{"compound": "BeZn2Se2Te", "space_group": "P3m1", "system": "+2.25% biaxial strain in the (10-10) plane", "method": "HSE06", "c lattice constant [Å]": 20.14, "calculated density [g/cc]": 4.995, "average distance from each atom to its closest neighbor [Å]": 2.406, "minimum first-shell distance around Te [Å]": 2.454, "longest Te–neighbour distance in the first coordination sphere [Å]": 2.684, "strain perpendicular to the (10-10) plane [%]": -1.529}
{"compound": "2H-niobium(IV) sulfide", "space_group": "P6_3/mmc", "system": "ε_[11-20] = +1%, uniaxial", "method": "r2SCAN+D3(BJ)", "c lattice constant [Å]": 11.92, "calculated density [g/cc]": 4.527, "average distance from each atom to its closest neighbor [Å]": 2.468, "minimum first-shell distance around S [Å]": 2.468, "longest S–neighbour distance in the first coordination sphere [Å]": 2.475, "avg. transverse strain ε_T [%]": -0.242, "observed": "unstrained NbS2 (P63/mmc): a = 3.33, c = 11.95 Å (X-ray diffraction); unstrained NbS2 (hexagonal, P63/mmc): density 4.41 g/cm³"}
{"compound": "AgO4SbZn", "space_group": "I-4", "method": "HSE06", "remark": "doubtful: two programs disagree under PBEsol", "c lattice constant [Å]": 8.701}
{"compound": "Cu2ZnSnS4", "space_group": "I-4", "system": "+1.6% biaxial strain in the (110) plane", "method": "HSE06", "c lattice constant [Å]": 11.05, "calculated density [g/cc]": 4.430, "average distance from each atom to its closest neighbor [Å]": 2.358, "minimum first-shell distance around Sn [Å]": 2.422, "longest Sn–neighbour distance in the first coordination sphere [Å]": 2.430, "observed": "unstrained Cu2ZnSnS4 (tetragonal, I-4): c = 10.846 Å, density 4.49 g/cm³ (directly measured density)"}
{"compound": "GaIn3Mg12Zn2", "space_group": "P-6", "system": "+1% (10-10) biaxial strain", "method": "r2SCAN", "c lattice constant [Å]": 6.809, "calculated density [g/cc]": 3.642, "average distance from each atom to its closest neighbor [Å]": 2.873, "minimum first-shell distance around In [Å]": 2.912, "longest In–neighbour distance in the first coordination sphere [Å]": 3.405, "strain perpendicular to the (10-10) plane [%]": -0.770}
{"compound": "AlNiPdTi", "space_group": "P-6m2", "system": "-1% (10-10) biaxial strain", "method": "r2SCAN", "c lattice constant [Å]": 7.895, "calculated density [g/cc]": 6.966, "average distance from each atom to its closest neighbor [Å]": 2.496, "minimum first-shell distance around Ti [Å]": 2.618, "longest Ti–neighbour distance in the first coordination sphere [Å]": 2.971, "strain perpendicular to the (10-10) plane [%]": 0.894}
{"compound": "GeNiTi", "space_group": "P-62m", "system": "+0.8% (10-10) biaxial strain", "method": "r2SCAN", "c lattice constant [Å]": 3.728, "calculated density [g/cc]": 7.168, "average distance from each atom to its closest neighbor [Å]": 2.462, "minimum first-shell distance around Ni [Å]": 2.369, "longest Ni–neighbour distance in the first coordination sphere [Å]": 2.981, "strain perpendicular to the (10-10) plane [%]": -0.722, "observed": "unstrained GeNiTi (NiTiSi type, Pnma): density 7.11 g/cm³ (293 K, X-ray density, X-ray diffraction)"}
{"compound": "As8CdLa4Zn", "space_group": "I-42m", "system": "ε_[100] = +1%, uniaxial", "method": "r2SCAN", "c lattice constant [Å]": 21.35, "calculated density [g/cc]": 6.373, "average distance from each atom to its closest neighbor [Å]": 2.778, "minimum first-shell distance around La [Å]": 3.028, "longest La–neighbour distance in the first coordination sphere [Å]": 3.467, "avg. transverse strain ε_T [%]": -0.259}
{"compound": "F6NaRh", "space_group": "R-3", "method": "r2SCAN", "remark": "doubtful", "c lattice constant [Å]": 14.66, "observed": "a = 5.24, c = 14.62 Å (powder XRD)"}
{"compound": "Ag6InSn2", "space_group": "C2/m", "method": "PBEsol", "remark": "doubtful", "c lattice constant [Å]": 9.189}
{"compound": "Ca2B2SiO7", "space_group": "P-421m", "system": "-1% uniaxial strain along [100]", "method": "r2SCAN", "c lattice constant [Å]": 4.829, "calculated density [g/cc]": 3.310, "average distance from each atom to its closest neighbor [Å]": 1.635, "minimum first-shell distance around B [Å]": 1.386, "longest B–neighbour distance in the first coordination sphere [Å]": 1.585, "avg. transverse strain ε_T [%]": 0.255, "observed": "unstrained Ca2B2SiO7 (P-421m): a = 7.125, c = 4.818 Å (diffraction)"}
{"compound": "Lu3Ni2Pd", "space_group": "P4/mmm", "system": "+2% (100) biaxial strain", "method": "r2SCAN", "c lattice constant [Å]": 10.26, "calculated density [g/cc]": 11.04, "average distance from each atom to its closest neighbor [Å]": 2.881, "minimum first-shell distance around Lu [Å]": 2.861, "longest Lu–neighbour distance in the first coordination sphere [Å]": 3.626, "strain perpendicular to the (100) plane [%]": -1.581}
{"compound": "CoNi3Si4Y2", "space_group": "P-4m2", "system": "+1% (100) biaxial strain", "method": "PBEsol", "c lattice constant [Å]": 9.597, "calculated density [g/cc]": 6.000, "average distance from each atom to its closest neighbor [Å]": 2.433, "minimum first-shell distance around Y [Å]": 2.983, "longest Y–neighbour distance in the first coordination sphere [Å]": 3.120, "strain perpendicular to the (100) plane [%]": -0.701}
{"compound": "GeNi3PdSi3", "space_group": "R3", "system": "ε_[11-20] = +1%, uniaxial", "method": "r2SCAN", "c lattice constant [Å]": 8.180, "calculated density [g/cc]": 7.371, "average distance from each atom to its closest neighbor [Å]": 2.383, "minimum first-shell distance around Pd [Å]": 2.472, "longest Pd–neighbour distance in the first coordination sphere [Å]": 2.904, "avg. transverse strain ε_T [%]": -0.398}
{"compound": "AsNdPRu2", "space_group": "I4mm", "method": "PBEsol", "remark": "doubtful", "c lattice constant [Å]": 10.15}
{"compound": "CoIn3", "space_group": "P4_2/mnm", "system": "-1.6% (100) biaxial strain", "method": "r2SCAN", "c lattice constant [Å]": 6.965, "calculated density [g/cc]": 8.327, "average distance from each atom to its closest neighbor [Å]": 2.580, "minimum first-shell distance around In [Å]": 2.565, "longest In–neighbour distance in the first coordination sphere [Å]": 2.714, "strain perpendicular to the (100) plane [%]": 1.179, "observed": "unstrained CoIn3 (P42/mnm): a = 6.828, c = 7.091 Å (single crystal, single-crystal XRD)"}